First-principles data

Task: estimate the r2SCANh result for triclinic BaBeGe₂S₆ [No. 1].
Answer: cell volume per atom 22.3 Å^3/atom

Q: What does r2SCAN+rVV10 give for orthorhombic NaGaS₂ [No. 23]?
A: The cell volume per atom is 26.4 Å^3/atom.

Task: estimate the r2SCAN+U result for orthorhombic FeTaV₂O₈ [No. 65].
Answer: cell volume per atom 10.5 Å^3/atom

Q: What does r2SCAN meta-GGA give for tetragonal KInO₂ [No. 122]?
A: The cell volume per atom is 17.9 Å^3/atom.

Task: estimate the r2SCAN meta-GGA result for orthorhombic ScPtGe [No. 62].
Answer: cell volume per atom 17.4 Å^3/atom

Task: estimate the r2SCAN meta-GGA result for tetragonal MoPtAl₆ [No. 129].
Answer: cell volume per atom 20.0 Å^3/atom

Q: What does r2SCAN+rVV10 give for kesterite Cu₂ZnGeTe₄?
A: The cell volume per atom is 26.8 Å^3/atom.

Q: What does DFT (PBE) give for hexagonal La₃ScAs₅ [No. 193]?
A: The cell volume per atom is 24.0 Å^3/atom.

Q: What does r2SCAN+U give for monoclinic Ac₂MnPdO₆ [No. 12]?
A: The cell volume per atom is 13.1 Å^3/atom.

Q: What does r2SCAN meta-GGA give for tetragonal Ba₂IrO₄ [No. 139]?
A: The cell volume per atom is 15.4 Å^3/atom.

Task: estimate the r2SCAN meta-GGA result for orthorhombic BaGdAuSe₃ [No. 63].
Answer: cell volume per atom 27.3 Å^3/atom
In experiments on it, the volume is 26.25 Å³/atom (diffraction).

Q: What does HSE06 hybrid DFT give for Cu3TaTe4 [P-43m]?
A: The cell volume per atom is 27.3 Å^3/atom.

Task: estimate the r2SCAN+rVV10 result for triclinic Cd₁₃Sb₁₀ [No. 1].
Answer: cell volume per atom 28.2 Å^3/atom

Q: What does r2SCAN+U give for orthorhombic CoMn₂F₆ [No. 58]?
A: The cell volume per atom is 12.7 Å^3/atom.

Q: What does r2SCAN meta-GGA give for β-NaFeO2-type CdGeN₂?
A: The cell volume per atom is 13.1 Å^3/atom.

Q: What does r2SCAN+rVV10 give for trigonal K₂TeO₃ [No. 147]?
A: The cell volume per atom is 19.5 Å^3/atom.
Experiment gives it a volume of 20.11 Å³/atom (diffraction).

Task: estimate the optB86b-vdW result for triclinic Au₄P₂S₆ [No. 2].
Answer: cell volume per atom 22.6 Å^3/atom

Task: estimate the r2SCAN meta-GGA result for monoclinic KLaCu₂As₂ [No. 12].
Answer: cell volume per atom 22.5 Å^3/atom

Task: estimate the r2SCAN meta-GGA result for orthorhombic antiperovskite Sr₃SiO.
Answer: cell volume per atom 25.7 Å^3/atom
As measured, Sr3SiO (Pnma) has a volume of 25.54 Å³/atom (diffraction).

Task: estimate the r2SCAN meta-GGA result for Tm3Pt [Pnma].
Answer: cell volume per atom 26.0 Å^3/atom

Q: What does DFT (PBE) give for tetragonal CsRbTe [No. 129]?
A: The cell volume per atom is 52.1 Å^3/atom.

Task: estimate the DFT (PBE) result for hexagonal Ni₃InH [No. 194].
Answer: cell volume per atom 10.8 Å^3/atom

Q: What does r2SCAN+rVV10 give for rhombohedral Ca₄Ni₃C₈ [No. 166] (no spin)?
A: The cell volume per atom is 18.5 Å^3/atom.

Task: estimate the r2SCAN meta-GGA result for hexagonal Zr₃C₂N [No. 194].
Answer: cell volume per atom 13.0 Å^3/atom